First-principles data

With B3LYP, we obtain for GaAl3N4 in P-43m (+1.5% biaxial strain in the (111) plane) a calculated smallest direct gap of 5.039 eV. As measured, Al0.75Ga0.25N (alloy, wurtzite, P63mc) has a band gap of 5.25 eV (film, 300 K, deep-UV photoluminescence).